Computed values

formula, symmetry, case, method, remark, result, lab value
L12 PtNi3, Pm-3m, -, EAM (force field), -, volume 11 Å³ per atom, -
CsNaCdTe2, I-4m2, -, PBEsol, -, bulk modulus 18 GPa, -
CaH6LuNa, P-6, -1.5% biaxial strain in the (0001) plane, r2SCAN+SOC, -, volume 10 Å³ per atom, -
Ru5Si4Ta, P4/mmm, -, PBEsol, -, energy of formation -0.7 eV per atom, -
Ga2STe, P-3m1, +6.75% shear strain between [1-100] and [0001], r2SCAN+D3(BJ), -, energy relative to the unstrained cell 2.731 meV/atom; shear stress 0.097 GPa, -
SeTaTe3Zr, P3m1, "+1% biaxial strain in the (0001) plane, other dimensions held", rVV10, -, lowest optical phonon at the zone centre (negative if imaginary) 22.69 cm⁻¹, -
F6In2Ti, C2/m, -, rVV10, without LO-TO splitting, top optical phonon 558 cm⁻¹, -
La2S3Se, Imm2, -, PBEsol, -, static permittivity 15, -
chalcopyrite ZnGeP2, I-42d, +1.12% shear strain between [100] and [001], r²SCAN, -, calculated band gap 1.4 eV, "unstrained ZnGeP2 (chalcopyrite, I-42d): band gap 2.2 eV (0 K, direct)"
Hf2ZrAgN, P4/mmm, -, r2SCAN+SOC, -, volume 17 Å³ per atom, -
GeP2Pb, I-42d, -, LDA, -, volume 22 Å³ per atom, -
SrZn2P2, I4/mmm, -, r²SCAN, -, calculated smallest direct gap 0.931 eV, "SrZn2P2 (P-3m1): smallest direct gap 1.89 eV (powder, diffuse reflectance)"
IrRbS2, R-3m, -, CAM-B3LYP, -, calculated smallest direct gap 5.387 eV, -
LiBaAs, P-6m2, -, GW (G₀W₀@PBEsol), -, calculated band gap 1.1 eV, -
Ti3CuAl2, P2/m, -, r²SCAN, -, electron-phonon coupling constant λ 0.477; electrons' mean free path at 300 K 3.213 nm, -
As4GeHg2Si, I-4, +2% uniaxial strain along [001], SOGGA, -, lowest optical phonon at the zone centre (negative if imaginary) 23.84 cm⁻¹, -
Al4AuCu, I422, -, PBEsol, doubtful, density of states within about 0.2 eV of the Fermi level 0.362 states/eV per atom, -
CaIr2Zr, P4/mmm, -, AM05, -, energy of formation -0.6 eV per atom, -
Nb5Pt, Cmmm, -, HSE06, -, bulk modulus 207 GPa, -
Ga2RhZn3, Immm, -, PBEsol, -, density of states within about 0.2 eV of the Fermi level 0.344 states/eV per atom; shear modulus (Hill average) 40.88 GPa; Young's modulus (Hill average) 107.4 GPa; Poisson's ratio (Hill average) 0.314; longitudinal speed of sound in a polycrystal 4.411 km/s; transverse speed of sound in a polycrystal 2.298 km/s, -
Ge5Sn3, Pmm2, -, r²SCAN, -, density of states within about 0.2 eV of the Fermi level 0.048 states/eV per atom, -
Sn2GePb5, P3m1, -, LAK, -, volume 41 Å³ per atom, -
AlB4N5, I-4m2, -, r²SCAN, -, energy of formation -1.2 eV per atom, -
CdHg4SeTe4, R3m, -, vdW-DF-cx, -, energy of formation -0.1 eV per atom, -
MgO4Sn3, Pmm2, -, rVV10, -, volume 18 Å³ per atom, -
AgAl2CuS4, I-42m, -, r²SCAN, -, static permittivity 8, -
Ga5PtZr3, P-62m, -, PET-OMat-S (machine-learned potential), -, energy of formation -0.7 eV per atom, -
C49 zirconium disilicide, -, at 6 GPa, r²SCAN, -, lattice constant a 3.645 Å; lattice constant b 14.55 Å; lattice constant c 3.629 Å; density 5.088 g/cm³; mean distance to the nearest neighbour 2.543 Å; shortest distance from Si to its first shell of neighbours 2.376 Å, "ZrSi2 (Cmcm): a = 3.706, b = 14.735, c = 3.672 Å (diffraction, on the paper's own axes); ZrSi2 (orthorhombic, Cmcm) at ambient pressure: density 4.88 g/cm³ (theoretical density)"
cadmium germanium nitride (CdGeN2), R-3m, -, PBEsol, -, volume 16 Å³ per atom, -
CaCdSi, F-43m, -, PBEsol, -, energy of formation -0.3 eV per atom, -
Fe5Ge, P-3m1, -, PET-OMat-S (machine-learned potential), -, volume 12 Å³ per atom, -
silver gallium oxide (AgGaO2), I-42d, -2.4% uniaxial strain along [110], HSE06, -, mean transverse strain 1.032 %, -